formula; space group; system; theory; remark; result; experiment
NaYO2; R-3m; (11-20) surface, slab thickness = 3.4 Å; PBE; -; IP 4.3 eV; -
Au2In3Sn; R3m; Bi dopant on a Sn site, 1-in-4 replacement; PBEsol; -; substitution energy E_sub 0.4 eV; -
Si2CGe; P-4m2; As dopant on a Ge site, 1-in-8 replacement; PBEsol; -; mean density of states in a window of roughly ±0.4 eV centred on EF 0.174 states/eV per atom; -
Sb6SeTe8; P1; neutral vacant Sb site (site 4 of 6), 30-atom cell, μi = μi(pure element); PBE+D3(BJ); doubtful; E_f 1.5 eV; -
BiSbTe3; -; atomically thin sheet; PBE; -; "unit-cell edge length a 4.370 Å; vertical distance between the top and bottom atoms 7.497 Å"; -
alpha-GeTe; R3m; (11-20) surface, slab thickness = 6.2 Å; PBE; -; IP 4.7 eV; -
ordered Sn0.25Si0.75; P1; -; PBEsol; -; "density 4.079 g cm⁻³; mean nearest-neighbor separation 2.423 Å; unit-cell edge length a 5.896 Å; unit-cell parameter b 5.972 Å; unit cell dimension c 5.982 Å; mean separation ⟨d⟩ between silicon and its 4 closest neighbors 2.454 Å"; -
m-ZrO2; -; -; PET-OMat-S (machine-learned potential); -; volume per atom 12 Å^3/atom; volume = 11.74 Å³/atom (diffraction)
cubic CdSe; F-43m; -; r2SCANh; -; calculated E_gap 1.6 eV; band gap = 1.7 eV (sphalerite, 300 K, direct)
YNbO4; P21; -; SevenNet-l3i5 (machine-learned potential); -; enthalpy of formation -3.0 eV per atom; -
SnBiSbTe4; P21/m; -; rev-vdW-DF2; -; "unit-cell edge length a 7.642 Å; unit-cell parameter b 4.403 Å; unit cell dimension c 14.14 Å; density 6.811 g cm⁻³; mean nearest-neighbor separation 3.074 Å; ∠(a, c) of the conventional cell 100.4 degrees"; -
BiSbTe; P3m1; (11-20) surface, slab thickness = 6.6 Å; PBE; doubtful: it includes the strain energy of another functional's geometry; E_surf 0.3 J/m²; -
Rb2N2O3Se3; Pm; -; HSE06@PBE; -; calculated E_gap 2.3 eV; -
cubic BN; -; (110) surface, slab thickness = 15.3 Å; PBEsol; -; calculated E_gap 2.4 eV; bulk BN (zinc blende, F-43m): band gap = 6.1 eV (indirect)
L12 PtAu3; Pm-3m; Zn dopant on a Pt site, 1-in-8 replacement; PET-OMat-S (machine-learned potential); -; substitution energy E_sub -0.6 eV; -
In3As2Sb; P3m1; neutral antisite In on the Sb sublattice, 24-atom cell, μi = μi(pure element); PBEsol; doubtful; E_f 1.0 eV; -
ordered PbS0.5Se0.5; R-3m; -; HSE06@PBE; -; "calculated largest Eg near the Fermi energy 0.776 eV; calculated energy separation between the highest filled and lowest empty states 0.776 eV"; PbS0.5Se0.5 (alloy, Fm-3m): band gap = 0.33 eV (300 K)
Ge6SiC; P3m1; (11-20) surface, slab thickness = 7.6 Å; LDA; doubtful: it includes the strain energy of another functional's geometry; E_surf 1.0 J/m²; -
HgZnSeTe; R3m; neutral antisite Se on the Hg sublattice, 28-atom cell, μi = μi(pure element); PBEsol; doubtful; E_f 1.1 eV; -
ordered InTe0.75S0.25; -; atomically thin sheet; PBE; doubtful; IP 5.5 eV; -
tetragonal HfO2; -; (100) surface, slab thickness = 7.1 Å; PBE; doubtful: it includes the strain energy of another functional's geometry; E_surf 1.0 J/m²; -
ordered GaP0.4As0.6; Imm2; (100) surface, slab thickness = 5.9 Å; MACE-MPA-0 (machine-learned potential); -; E_surf 0.6 J/m²; -
SnSSe; P3m1; Nb dopant on a Sn site (site 2 of 2), 25% Nb doping; PBE+D3(BJ); doubtful: the moment doesn't fit the electron count, so bands are partly filled on this k-mesh; "M_tot per cell 0.666 Bohr magnetons; largest single-site spin moment (m_max) 0.461 Bohr magnetons"; -
rock-salt NaBr; -; -; vdW-DF-cx; -; "mh* (harmonic average over directions) 1.035 m0; polycrystalline shear modulus in the Voigt-Reuss-Hill approximation 12.12 GPa; isotropic Young's modulus in the Voigt–Reuss–Hill (VRH) scheme 30.38 GPa; C11 47.16 GPa; C12 7.25 GPa; C44 8.57 GPa"; shear modulus = 11.58 GPa (NaCl structure, polycrystal, 298 K, Voigt-Reuss-Hill average of single-crystal constants, from single-crystal elastic constants), Young's modulus = 29.26 GPa (NaCl structure, polycrystal, 298 K, Voigt-Reuss-Hill average of single-crystal constants, from single-crystal elastic constants), C11 = 38.7 GPa (rock-salt, single crystal, 293 K), C12 = 10.13 GPa (NaCl type, single crystal, 298 K, adiabatic), C44 = 10 GPa
Ga2TeSe; P-6m2; S substituting for Te, 1 in 8; HSE06@PBE; -; "calculated largest Eg near the Fermi energy 0.986 eV; calculated energy separation between the highest filled and lowest empty states 0.986 eV"; GaTe0.5Se0.5 (alloy, monoclinic, C2/m): band gap = 1.8 eV (nanostructure, photoluminescence)
ordered In0.5Ga0.5Se; Cm; -; r2SCAN+rVV10; doubtful: it relaxed to a cell whose proportions differ from the given one's by over 8%; calculated E_gap 1.2 eV; -
matlockite-type BaHCl; -; (100) surface, slab thickness = 4.4 Å; PBE+D3; -; electron affinity χ 1.7 eV; -
Ta2VB6; R-3m; Fe dopant on a vanadium site, 1-in-4 replacement; PBE; doubtful; "DOS spin polarization near EF -14.49 %; M_tot per cell 1.714 Bohr magnetons"; -
zinc-blende InSb; F-43m; (110) surface, 11.4 Å film; PBE; doubtful: it includes the strain energy of another functional's geometry; E_surf 0.3 J/m²; -
NiCu2; Fm-3m; (111) surface, slab thickness = 12.7 Å; LDA; doubtful: it includes the strain energy of another functional's geometry; E_surf 1.3 J/m²; -
rutile MgF2; P42/mnm; neutral vacant F site, in the fluorine-rich limit, using a cell of 24 atoms; PBE; -; E_f 6.8 eV; -
Heusler VMn2Al; Fm-3m; (110) surface, slab thickness = 8.1 Å; r2SCAN; doubtful; net magnetic moment μ 1.2 Bohr magnetons per atom; -